First-principles data

r2SCAN+D3(BJ)-ATM run on BiZrLaO6 (P312) (remark: without LO-TO splitting) finished: highest Γ-point phonon frequency = 629 cm⁻¹
DFT-HSE06 run on Sn2NbSr3O9 (P-3m1), same cell size and shape as Ba3NbSn2O9 finished: calculated bandgap = 0.0 eV
WC run on MgZnO2 (P-4m2), at 10 GPa finished: calculated bandgap = 2.1 eV [lab value: Mg0.5Zn0.5O (alloy): band gap = 4.5 eV (film)]
DFT-r2SCAN run on CaCl2-type germanium(IV) oxide, at p = 4.5 GPa finished: mean atomic volume = 9 A^3/atom [lab value: GeO2 (P42/mnm) at ambient pressure: volume = 9.20 Å³/atom (diffraction)]
DFT-r2SCAN run on AlScN2 (Cmmm) finished: mean atomic volume = 10 A^3/atom
PET-OMat-S (machine-learned potential) run on Ir4Nb (I4/m) (remark: without LO-TO splitting) finished: highest Γ-point phonon frequency = 191 cm⁻¹
PET-MAD-S 1.6+D3(BJ) (machine-learned potential) run on ZnHgMg2S4 (R3m) finished: E_form = -1.2 eV per atom
DFT-PBEsol run on Li9NTe3 (Pm-3m) finished: electron band mass = 0.31 mₑ
PET-OMAD-S (machine-learned potential) run on In4PAs2Sb (I-4) finished: bulk modulus B = 53 GPa
BLYP run on FePt4Ni4 (I4/mmm) (remark: doubtful: it includes the strain energy of another functional's geometry) finished: E_form = -0.1 eV per atom
SCAN run on AgMgNaF6 (P312) finished: E_form = -2.4 eV per atom
HSE12 run on Sr3GeO5 (P-43m) finished: calculated bandgap = 4.3 eV
DFT-HSE06 run on Pt4MoW (P4/mmm), uniaxially strained by +2.4% along [001] finished: wavenumber of the lowest-lying optical phonon at the Brillouin zone centre (negative if imaginary) = 42.43 cm⁻¹
DFT-r2SCAN run on AuK5As2 (R-3m) finished: electron band mass = 0.25 mₑ
DFT-r2SCAN run on ZnSiGeO5 (C2/c) finished: E_form = -2.1 eV per atom
DFT-PBEsol run on Mo2WTaN4 (Pmm2) finished: room-temperature resistivity = 30 μΩ cm